First-principles data

At the PET-OMAD-S (machine-learned potential) level, MgV₂S₆ (space group C2/m) shows a bulk modulus B of 38 GPa.
According to r2SCAN+rVV10+SOC, BiSeCl (bismuth selenide chloride) (space group Pmmn) has an E_f of -0.64 eV/atom.
At the r2SCAN level, anatase HfO2 (space group I41/amd) shows a D_calc of 8.317 g/cc, a nearest-neighbor distance averaged over all atoms of 2.059 Å, a lattice parameter a of 3.993 Å, a c of 10.54 Å and a shortest distance between hafnium and a neighbouring atom of 2.059 Å. Experimentally, HfO2 (phase not stated) has a density of 10.2 g/cm³.
According to PBEsol, Na₂Fe₂OSe₂ (space group I4/mmm) has a net spin moment of 1.08 μ_B/atom.
According to HSE06, NiPtCu₂ (space group C2/m) has an electronic DOS in a window of about ±0.4 eV centered on the Fermi energy of 0.246 states/eV per atom, a spin polarization around the Fermi energy of 3.80 % and a largest local spin magnetic moment μ_spin of 1.205 μ_B.
At the r2SCAN level, CoMo₃ (space group Immm) (-0.5% [001] uniaxial strain) shows a volume per atom of 14.7 Å³/atom.
At the PET-MAD-S 1.6+D3(BJ) (machine-learned potential) level, InAl₄P₄Sb (space group R3m) shows a volume per atom of 22.8 Å³/atom.
According to OFR2, Ti₂Se₃ (space group R-3c) (under biaxial strain of +0.5% in the (0001) plane) has an electronic DOS in a window of about ±0.2 eV centered on the Fermi energy of 0.708 states/eV per atom, an energy difference ΔE with respect to the unstrained lattice of 0.221 meV atom⁻¹ and an average in-plane stress (σxx + σyy)/2 (tensile > 0) of 0.564 GPa.
At the PET-MAD-S 1.6+D3(BJ) (machine-learned potential) level, Rh₃P₃I₅Br (space group P31m) shows a bulk modulus B of 40 GPa.
According to SevenNet-l3i5 (machine-learned potential), Nb4InC2Se (space group P-6m2) has a C44 of 51.27 GPa, a VRH Poisson's ratio of 0.321, a polycrystalline P-wave velocity of 5.269 km/s, a transverse acoustic velocity vT in polycrystalline form of 2.708 km/s and a Debye temperature ΘD from the average sound velocity of 362.0 K.
According to PBEsol+DMFT, Zn₇Rh₂ (space group P-31m) has a maximum PM-phase persistent d-shell moment of 0.141 μ_B, a largest equal-time local magnetic moment of any d shell of 1.069 μ_B and a quasiparticle mass enhancement factor m*/mb of 1.168.
According to PBEsol, Ga₄CO₄ (space group I-4) (remark: without LO-TO splitting) has a highest phonon wavenumber at q = 0 (without LO–TO splitting) of 760 cm-1.
At the PBEsol0+SOC level, Mg2Si2PSb3 (space group C2) shows a theoretical energy band gap of 1.82 eV.
According to HSE06, ordered AlAs₀.₂Sb₀.₈ (space group R3m) has a volume per atom of 28.0 Å³/atom.
At the LDA+SOC level, Ba₂Ni₃S₅ (space group Cmmm) shows a net spin moment of 0.05 μ_B/atom.
At the HSE06+D3 level, BeS (beryllium monosulfide) (space group P-3m1) (under biaxial strain of -2% in the (0001) plane) shows a theoretical Eg (direct) of 5.979 eV, an energy difference ΔE with respect to the unstrained lattice of 9.193 meV atom⁻¹ and an average in-plane stress (σxx + σyy)/2 (tensile > 0) of -4.784 GPa.
At the r2SCAN level, Mg2AuGaSe4 (space group I-42m) (at 4 GPa) (remark: without LO-TO splitting) shows a highest phonon wavenumber at q = 0 (without LO–TO splitting) of 318 cm-1.
According to HLE17, AlVO₄ (aluminum orthovanadate) (space group P2/c) has a me* of 2.06 m0.
At the MACE-MPA-0 (machine-learned potential) level, Hg₃ZnSTe₃ (space group R3m) shows a G_VRH of 15.26 GPa, a Young's modulus (Voigt–Reuss–Hill average) of 40.46 GPa, a C11 of 63.00 GPa, a C12 of 28.40 GPa, a C13 of 23.79 GPa and a C33 of 70.59 GPa.
At the r2SCAN level, PbGeTe₄ (space group I422) shows a volume per atom of 31.3 Å³/atom.
At the PBEsol level, Co₂Si (dicobalt silicide) (space group Fm-3m) (under biaxial strain of -2% in the (001) plane) shows a theoretical energy band gap of 0.00 eV. Experiment gives unstrained Co2Si (Pnma) a band gap of 0 eV (metallic, no gap).
According to EAM (force field), PtPdCoNi₃ (space group R3m) has a G_VRH of 73.96 GPa, a Young's modulus (Voigt–Reuss–Hill average) of 197.6 GPa, a highest Γ-point phonon frequency of the simulation cell of 450.1 cm-1, a VRH Poisson's ratio of 0.336, a polycrystalline P-wave velocity of 4.955 km/s and a transverse acoustic velocity vT in polycrystalline form of 2.462 km/s.
At the HSE06 level, K₂HOCl (space group P2₁/m) shows a theoretical energy band gap of 5.51 eV.
At the LDA level, AgIn3As2S2 (space group P-4m2) (at 4.5 GPa) shows a lowest zone-center optical phonon frequency (negative if imaginary) of 10.26 cm-1.
According to PET-OMAD-S+D3(BJ) (machine-learned potential), BaAgSeF (space group P4/nmm) (+1% [100] uniaxial strain) has a volume per atom of 20.7 Å³/atom.
According to WC, Mg2Sc2Pd (space group I4/mmm) has an electronic DOS in a window of about ±0.2 eV centered on the Fermi energy of 0.705 states/eV per atom.
According to LDA, PdCuAsO (space group P4/nmm) has a volume per atom of 15.7 Å³/atom.
At the PBEsol level, VW2NbC4 (space group Cmmm) shows an electronic DOS in a window of about ±0.2 eV centered on the Fermi energy of 0.473 states/eV per atom, a G_VRH of 212.5 GPa, a Young's modulus (Voigt–Reuss–Hill average) of 532.0 GPa, a VRH Poisson's ratio of 0.252, a polycrystalline P-wave velocity of 7.451 km/s and a transverse acoustic velocity vT in polycrystalline form of 4.290 km/s.
At the r2SCAN+D3(BJ) level, Xe (xenon) (space group P6₃/mmc) (at p = 1.5 GPa) (remark: without LO-TO splitting) shows a highest phonon wavenumber at q = 0 (without LO–TO splitting) of 72 cm-1.
At the HSE06 level, Y₂LuAlO₆ (space group R-3) (under biaxial strain of -1% in the (10-10) plane) shows a theoretical energy band gap of 5.81 eV.
According to PBEsol, Zn2ScIn3O8 (space group R-3m) has a theoretical Eg (direct) of 1.902 eV.
At the HSE06+D3(BJ) level, bismuthinite (Bi2S3) (space group Pnma) (-0.75% biaxial strain in the (100) plane) shows a volume per atom of 23.4 Å³/atom. In experiments on unstrained Bi2S3 (Pnma), the volume is 25.11 Å³/atom (diffraction).